First-principles data

Q: What does PBE give for monoclinic HfZrAs<sub>2</sub>P<sub>2</sub> [Pm, #6] (+2.4% uniaxial strain along [100])?
A: The a-axis lattice constant is 6.837 angstrom, the lattice constant b is 3.587 angstrom, the lattice constant c is 8.877 angstrom, the calculated density is 7.345 g cm⁻³, the average nearest-neighbor distance ⟨d<sub>NN</sub>⟩ is 2.656 angstrom and the minimum first-shell distance around As is 2.564 angstrom.

Q: What does PBE+U give for orthorhombic Sr<sub>2</sub>BiNiO<sub>5</sub> [Ima2, #46]?
A: The a-axis lattice constant is 15.62 angstrom, the lattice constant b is 6.174 angstrom and the lattice constant c is 6.022 angstrom.

Q: What does PBE give for Li3Co4O4F3 [I4/mmm] (+1% biaxial strain in the (001) plane)?
A: The a-axis lattice constant is 2.990 angstrom, the lattice constant c is 29.09 angstrom, the calculated density is 4.821 g cm⁻³, the average nearest-neighbor distance ⟨d<sub>NN</sub>⟩ is 2.019 angstrom, the minimum first-shell distance around Co is 2.051 angstrom and the maximum distance from Co to its first-shell neighbors is 2.265 angstrom.

Q: What does PBEsol give for trigonal HgZn<sub>3</sub>S<sub>2</sub>Te<sub>2</sub> [P3m1, #156] (-0.5% biaxial strain in the (0001) plane)?
A: The a-axis lattice constant is 4.073 angstrom, the lattice constant c is 13.78 angstrom, the calculated density is 6.005 g cm⁻³, the average nearest-neighbor distance ⟨d<sub>NN</sub>⟩ is 2.453 angstrom, the minimum first-shell distance around Hg is 2.494 angstrom and the maximum distance from Hg to its first-shell neighbors is 2.747 angstrom.

Task: estimate the PBE+D3(BJ) result for rhombohedral BiGaSe<sub>2</sub>Te [R3m, #160].
Answer: a-axis lattice constant 4.047 angstrom, lattice constant c 28.13 angstrom, calculated density 7.046 g cm⁻³ and average nearest-neighbor distance ⟨d<sub>NN</sub>⟩ 2.797 angstrom

Q: What does PBEsol give for trigonal CdZnSeTe [P3m1, #156] (-0.5% biaxial strain in the (0001) plane)?
A: The a-axis lattice constant is 4.243 angstrom, the lattice constant c is 7.157 angstrom, the calculated density is 5.721 g cm⁻³, the average nearest-neighbor distance ⟨d<sub>NN</sub>⟩ is 2.582 angstrom, the minimum first-shell distance around Te is 2.625 angstrom and the maximum distance from Te to its first-shell neighbors is 2.742 angstrom.

Task: estimate the PBEsol result for Cd2SeTe [R3m] (+2% biaxial strain in the (0001) plane).
Answer: a-axis lattice constant 4.540 angstrom, lattice constant c 21.43 angstrom, calculated density 5.620 g cm⁻³, average nearest-neighbor distance ⟨d<sub>NN</sub>⟩ 2.698 angstrom, minimum first-shell distance around Cd 2.640 angstrom and maximum distance from Cd to its first-shell neighbors 2.815 angstrom

Measurements on unstrained CuGaO2 (R-3m) find a density of 6.034 g/cm³ (X-ray).
Task: estimate the rev-vdW-DF2 result for orthorhombic CuGaO<sub>2</sub> [Cmc2<sub>1</sub>, #36] (+0.8% uniaxial strain along [001]).
Answer: a-axis lattice constant 3.199 angstrom, lattice constant b 5.837 angstrom, lattice constant c 10.08 angstrom, calculated density 5.834 g cm⁻³, average nearest-neighbor distance ⟨d<sub>NN</sub>⟩ 1.890 angstrom and minimum first-shell distance around Ga 1.838 angstrom

In experiments on GeTe (Fm-3m), a = 6 Å (cubic rock-salt) and the density is 6.14 g/cm³ (halite).
Task: estimate the PBE result for cubic GeTe.
Answer: a-axis lattice constant 6.018 angstrom, calculated density 6.102 g cm⁻³ and average nearest-neighbor distance ⟨d<sub>NN</sub>⟩ 3.009 angstrom

In experiments on unstrained Re3N (P-6m2), a = 2.811, c = 7.154 Å.
Q: What does PBEsol give for hexagonal Re<sub>3</sub>N [P-6m2, #187] (+2% biaxial strain in the (11-20) plane)?
A: The a-axis lattice constant is 2.840 angstrom, the lattice constant c is 7.250 angstrom, the calculated density is 19.11 g cm⁻³, the average nearest-neighbor distance ⟨d<sub>NN</sub>⟩ is 2.302 angstrom, the minimum first-shell distance around N is 2.163 angstrom and the maximum distance from N to its first-shell neighbors is 2.185 angstrom.

Task: estimate the r2SCAN result for monoclinic In<sub>5</sub>GaSb<sub>6</sub> [C2/m, #12].
Answer: a-axis lattice constant 13.33 angstrom, lattice constant b 6.072 angstrom, lattice constant c 8.622 angstrom, calculated density 6.915 g cm⁻³, average nearest-neighbor distance ⟨d<sub>NN</sub>⟩ 2.962 angstrom and conventional-cell β 108.9 degrees

Task: estimate the PBEsol result for orthorhombic CrMoN<sub>2</sub> [Pmm2, #25] (-0.5% biaxial strain in the (001) plane).
Answer: a-axis lattice constant 2.692 angstrom, lattice constant b 2.751 angstrom, lattice constant c 4.774 angstrom, calculated density 8.265 g cm⁻³, average nearest-neighbor distance ⟨d<sub>NN</sub>⟩ 2.070 angstrom and minimum first-shell distance around N 2.055 angstrom

Task: estimate the PBEsol result for trigonal Cu<sub>2</sub>ZnSnO<sub>4</sub> [P-3m1, #164] (-1.6% biaxial strain in the (0001) plane).
Answer: a-axis lattice constant 3.195 angstrom, lattice constant c 11.57 angstrom, calculated density 6.089 g cm⁻³, average nearest-neighbor distance ⟨d<sub>NN</sub>⟩ 1.885 angstrom, minimum first-shell distance around O 1.764 angstrom and maximum distance from O to its first-shell neighbors 1.880 angstrom

In the lab, unstrained Cu2CdSiTe4 (tetragonal, I-42m) shows a = 6.12, c = 11.79 Å and a density of 5.8811 g/cm³ (calculated from X-ray cell).
Q: What does PBEsol give for stannite-type Cu<sub>2</sub>CdSiTe<sub>4</sub> (+0.8% uniaxial strain along [110])?
A: The a-axis lattice constant is 6.123 angstrom, the lattice constant c is 11.72 angstrom, the calculated density is 5.879 g cm⁻³, the average nearest-neighbor distance ⟨d<sub>NN</sub>⟩ is 2.584 angstrom, the minimum first-shell distance around Si is 2.555 angstrom and the maximum distance from Si to its first-shell neighbors is 2.557 angstrom.

Task: estimate the r2SCAN result for NbTi3Si4 [Pmmm].
Answer: a-axis lattice constant 3.580 angstrom, lattice constant b 3.795 angstrom, lattice constant c 8.688 angstrom, calculated density 4.907 g cm⁻³ and average nearest-neighbor distance ⟨d<sub>NN</sub>⟩ 2.609 angstrom

Task: estimate the r2SCAN result for orthorhombic BaCa<sub>2</sub>Ti<sub>3</sub>O<sub>9</sub> [Cmmm, #65] (at 3 GPa).
Answer: a-axis lattice constant 5.509 angstrom, lattice constant b 16.45 angstrom, lattice constant c 3.883 angstrom, calculated density 4.766 g cm⁻³, average nearest-neighbor distance ⟨d<sub>NN</sub>⟩ 2.083 angstrom and minimum first-shell distance around O 1.915 angstrom

In experiments on unstrained Cu2As2O7 (monoclinic), the density is 4.67 g/cm³.
Q: What does PBE give for monoclinic Cu<sub>2</sub>As<sub>2</sub>O<sub>7</sub> [C2, #5] (-2% biaxial strain in the (100) plane) (remark: not the ground state)?
A: The a-axis lattice constant is 7.585 angstrom, the lattice constant b is 8.181 angstrom, the lattice constant c is 4.924 angstrom, the calculated density is 4.544 g cm⁻³, the average nearest-neighbor distance ⟨d<sub>NN</sub>⟩ is 1.741 angstrom and the minimum first-shell distance around As is 1.679 angstrom.

Task: estimate the PBE+U result for orthorhombic Gd<sub>2</sub>ZnP<sub>3</sub> [Pnma, #62].
Answer: a-axis lattice constant 7.136 angstrom, lattice constant b 4.027 angstrom and lattice constant c 17.48 angstrom

When Sb2O3 (Pccn) is measured, a = 4.917, b = 12.478, c = 5.414 Å (valentinite (orthorhombic), 300 K, powder XRD full-profile refinement, on the paper's own axes) and the density is 5.76 g/cm³ (valentinite, printed as specific gravity).
Task: estimate the PBEsol result for valentinite (Sb<sub>2</sub>O<sub>3</sub>).
Answer: a-axis lattice constant 4.930 angstrom, lattice constant b 12.35 angstrom, lattice constant c 5.408 angstrom, calculated density 5.883 g cm⁻³ and average nearest-neighbor distance ⟨d<sub>NN</sub>⟩ 2.021 angstrom

Task: estimate the rev-vdW-DF2 result for monoclinic Ge<sub>4</sub>SSe<sub>3</sub> [Pm, #6] (+1% uniaxial strain along [001]).
Answer: a-axis lattice constant 4.357 angstrom, lattice constant b 3.843 angstrom, lattice constant c 10.99 angstrom, calculated density 5.050 g cm⁻³, average nearest-neighbor distance ⟨d<sub>NN</sub>⟩ 2.544 angstrom and minimum first-shell distance around Se 2.587 angstrom

Q: What does PBEsol give for orthorhombic PtIr<sub>2</sub>Al<sub>6</sub> [Pmmm, #47]?
A: The a-axis lattice constant is 2.805 angstrom, the lattice constant b is 4.265 angstrom, the lattice constant c is 12.82 angstrom, the calculated density is 8.024 g cm⁻³, the average nearest-neighbor distance ⟨d<sub>NN</sub>⟩ is 2.545 angstrom and the minimum first-shell distance around Pt is 2.553 angstrom.

Task: estimate the LDA result for L10 NiCu (+1% uniaxial strain along [110]).
Answer: a-axis lattice constant 2.446 angstrom, lattice constant c 3.495 angstrom, calculated density 9.707 g cm⁻³, average nearest-neighbor distance ⟨d<sub>NN</sub>⟩ 2.446 angstrom, minimum first-shell distance around Ni 2.446 angstrom and maximum distance from Ni to its first-shell neighbors 2.468 angstrom

When unstrained Ta2O5 (orthorhombic) is measured, the density is 8.02 g/cm³ (theoretical density).
Q: What does PBE give for orthorhombic Ta<sub>2</sub>O<sub>5</sub> [Cmmm, #65] (+1% uniaxial strain along [010])?
A: The a-axis lattice constant is 3.845 angstrom, the lattice constant b is 13.27 angstrom, the lattice constant c is 3.886 angstrom, the calculated density is 7.402 g cm⁻³, the average nearest-neighbor distance ⟨d<sub>NN</sub>⟩ is 1.949 angstrom and the minimum first-shell distance around Ta is 1.920 angstrom.

Task: estimate the PBE result for hexagonal Cs<sub>5</sub>LiSe<sub>3</sub> [P-62m, #189] (at 2 GPa).
Answer: a-axis lattice constant 9.145 angstrom, lattice constant c 4.907 angstrom, calculated density 4.244 g cm⁻³ and average nearest-neighbor distance ⟨d<sub>NN</sub>⟩ 3.051 angstrom